crystal & space group & system & theory & remark & result & experiment \\
\hline
Ga₇AlP₃As₅ & Pm & - & DFT-PBEsol & - & volume 21.7 Å³ per atom & - \\
In₂GaAlP₂As₂ & Pm & Pm site ordering, fraction of unlike pairs = 46% & HSE06@PBE & - & calculated band gap 1.01 eV & - \\
trigonal Se & P3221 & -0.5% biaxial strain in the (0001) plane & PBE+D3(BJ) & - & volume 24.3 Å³ per atom & unstrained Se (P3221): volume 27.10 Å³/atom (diffraction) \\
ScSnSe2I & I-4m2 & +1% uniaxial strain along [001] & PET-OMAD-S (machine-learned potential) & - & volume 32.5 Å³ per atom & - \\
SnCdSSe & - & isolated sheet, +1.6% in-plane biaxial strain & DFT-HSE06 & doubtful & electron affinity 3.40 eV & - \\
ZrWC₂ & P6̄m2 & (0001)-plane biaxial strain: +2%, cell clamped out of plane & DFT-PBEsol & without LO-TO splitting & top optical phonon 661 cm⁻¹ & - \\
InGaO3 & R3c & +1% biaxial strain in the (10-10) plane & HSE06@PBE & - & calculated band gap 3.21 eV & unstrained InGaO3 (β-Ga2O3 type, C2/m): band gap 3.3 eV (approximate) \\
cubic perovskite SZO & - & - & DFT-r2SCAN & - & calculated band gap 3.98 eV & - \\
Cd4Zn2S3Se3 & P3m1 & +4.5% shear strain between [11-20] and [0001] & DFT-PBEsol & - & mean electron mass 0.09 electron masses & - \\
HfZrO4 & Pc & -1% biaxial strain in the (001) plane & DFT-PBE & - & energy relative to the unstrained cell 3.043 meV/atom; mean in-plane stress, positive in tension -4.356 GPa & - \\
indium monosulfide & - & isolated sheet & DFT-HSE06 & - & calculated band gap 2.95 eV & - \\
CuC₅As₃H₄S & P2₁ & external pressure of 4 GPa & PBE+D3 & - & density of states within about 0.4 eV of the Fermi level 0.156 states/eV per atom & - \\
gallium(III) arsenide & - & (001) in-plane biaxial strain of +1% & DFT-r2SCAN & - & energy relative to the unstrained cell 1.595 meV/atom; mean in-plane stress, positive in tension 1.185 GPa & - \\
Hf₃ZrS₃Se₅ & P3m1 & (0001) in-plane biaxial strain of +1.2% & HSE06@PBE & - & calculated smallest direct gap 2.121 eV & - \\
ScGe₂SbS₅ & - & isolated sheet & DFT-PBE & doubtful & electron affinity 5.68 eV & - \\
Zr2WHfSi4 & Pm & - & SCAN & - & energy of formation -0.59 eV per atom & - \\